Simulation summary

In the lab, PbF2 (Fm-3m) shows a bulk modulus of 63 GPa (at 296 K, from adiabatic elastic data). With PBEsol, we obtain for PbF2 (space group Fm-3m) a B_0 of 77 GPa.
When Ti (P6/mmm) is measured, the bulk modulus is 107 GPa (equation of state from high pressure-temperature diffraction). Calculations on hexagonal Ti (space group P6/mmm) with PET-OMAD-S (machine-learned potential) yield a B_0 of 102 GPa.
With PBEsol, we obtain for cubic CaLi (space group Pm-3m) a B_0 of 17 GPa.
Calculations on trigonal B3AlP4 (space group P3m1) with PET-OMAD-S (machine-learned potential) yield a B_0 of 128 GPa.
Calculations on trigonal TiTaN2 (space group P-3m1) with MACE-MPA-0 (machine-learned potential) yield a B_0 of 317 GPa.
Calculations on tetragonal ordered In0.5Al0.5P (space group P-4m2) with PBEsol yield a B_0 of 76 GPa.
With PET-OMAD-S (machine-learned potential), we obtain for rhombohedral ordered CoGe0.25Si0.75 (space group R3) a B_0 of 214 GPa.
When Au (Fm-3m) is measured, the bulk modulus is 166 GPa (approximate). Calculations on Au with PBEsol yield a B_0 of 175 GPa.